Calculated properties

## lepidocrocite (FeO(OH)) [Cmc2_1]
r2SCAN+U+rVV10 results
atomic volume: 9.2 Å3/atom
experiment: volume 9.31 Å³/atom (diffraction)

## monoclinic Ga2TiF8 [C2/m]
r2SCAN+U results
atomic volume: 13.3 Å3/atom

## monoclinic La4RuAg [C2/c]
r²SCAN results
atomic volume: 32.9 Å3/atom

## Co3Pt [Imm2]
r²SCAN results
atomic volume: 12.1 Å3/atom

## Tl2Ca3Br8 [C2/m]
r2SCAN+rVV10 results
atomic volume: 36.1 Å3/atom

## alpha-MnSO4
r2SCAN+U results
atomic volume: 12.1 Å3/atom
experiment: volume 12.09 Å³/atom (diffraction)

## orthorhombic VRh4Ir [Cmmm]
r²SCAN results
atomic volume: 13.6 Å3/atom

## cubic IrSi64 [P-43m]
r²SCAN results
atomic volume: 19.9 Å3/atom